Simulation summary

| Formula | Symmetry | Case | Theory | Remark | Result | expt. |
|---|---|---|---|---|---|---|
| Hg7Se6Te | R3m | - | r²SCAN | - | V/N 30.4 Å³ per atom | - |
| B2 TiCo | Pm-3m | +1% biaxial strain in the (110) plane | LDA | doubtful | strain energy E_s 1.488 meV/atom; average in-plane stress (tensile positive) 2.258 GPa | - |
| In2AgCuS2Se2 | P1 | - | MACE-MPA-0 (machine-learned potential) | - | heat of formation -0.45 eV per atom | - |
| AuAg2In | P4/mmm | - | vdW-DF | - | computed band gap E_g 0.00 eV | - |
| MgS2 | Pa-3 | -2% biaxial strain in the (001) plane | PBEsol+D3(BJ) | - | computed band gap E_g 2.30 eV | - |
| ScCdCuS3 | Cm | lattice fixed to that of CuCdGaS3 | HSE06 | - | computed lowest direct bandgap 2.562 eV | - |
| Ti4AlN2S | P-6m2 | - | MACE-MPA-0 (machine-learned potential) | - | C44 123.6 GPa; Voigt-Reuss-Hill Poisson ratio ν_VRH 0.224; polycrystalline longitudinal elastic wave velocity v_l 8.366 km/s; polycrystalline transverse sound velocity 4.991 km/s; θ_D from the mean sound velocity 705.4 K | - |
| GaAl3N4 | C2/m | -1% biaxial strain in the (001) plane | HSE06 | - | computed band gap E_g 4.64 eV | Al0.75Ga0.25N (alloy, wurtzite, P63mc): band gap 5.25 eV (film, 300 K, deep-UV photoluminescence) |
| Ga4TeSe2S | Cm | - | rVV10 | - | bulk modulus 30 GPa | - |
| MoW3 | P4/nmm | - | MACE-MPA-0 (machine-learned potential) | - | V/N 15.9 Å³ per atom | - |
| Ni2Te | Cmcm | +1.5% (010) biaxial strain, out-of-plane dimension fixed | rVV10 | - | computed band gap E_g 0.00 eV | - |
| VScO4 | P2/c | [010] axis strained uniaxially by -1.6% | r2SCANh | - | computed lowest direct bandgap 3.248 eV | unstrained VScO4 (I41/amd): optical gap 3.49 eV (77 K, lowest band of the luminescence excitation spectrum) |
| MgCs2I4 | I4/mmm | - | TASK | - | directionally averaged hole effective mass (harmonic mean) 0.997 m0 | - |
| MoTi2In | P4/mmm | - | PBEsol | - | θ_D from the mean sound velocity 364.5 K | - |
| Zr2MoC3 | P3m1 | - | WC | - | average DOS within approximately ±0.2 eV of the Fermi level 0.628 states/eV per atom | - |
| MoN2 | P-6m2 | (0001) biaxial strain, ε = +2.25% | LDA | - | V/N 9.5 Å³ per atom | - |